First-principles data

formula & space group & theory & result & measured \\
\hline
NaMnCrF6 & P321 & r2SCAN+U & volume 12.5 Å³ per atom & volume 12.98 Å³/atom (diffraction) \\
AgTaI6 & C2/c & r2SCAN+rVV10 & formation energy -0.41 eV per atom & - \\
triclinic ZnFe3O6 & P1, No. 1 & r2SCAN+U & volume 10.1 Å³ per atom & - \\
trigonal Zn4FeScO7 & P3m1, No. 156 & r2SCAN+U & energy above competing phases 18 meV/atom & - \\
monoclinic In3AlTe6 & Cm, No. 8 & r²SCAN & magnetic moment 0.00 μB per atom & - \\
VNi & P4/mmm & GGA-PBE & magnetic moment 0.00 μB per atom & - \\
monoclinic BaSrWO5 & P2_1/m, No. 11 & r²SCAN & formation energy -2.88 eV per atom & - \\
monoclinic Li7Si2O6(AsO4) & Cm, No. 8 & r²SCAN & magnetic moment 0.00 μB per atom & - \\
cubic Co3PtN & Pm-3m, No. 221 & r²SCAN & magnetic moment 1.12 μB per atom & - \\
trigonal BaZn2P2 & P-3m1, No. 164 & r2SCAN+rVV10 & volume 21.8 Å³ per atom & BaZn2P2 (I4/mmm): volume 21.37 Å³/atom (diffraction) \\
triclinic Re2TcO8Cl2 & P-1, No. 2 & r2SCAN+rVV10 & volume 17.2 Å³ per atom & - \\
orthorhombic CaAuIn & Pnma, No. 62 & r²SCAN & volume 23.9 Å³ per atom & volume 23.72 Å³/atom (diffraction) \\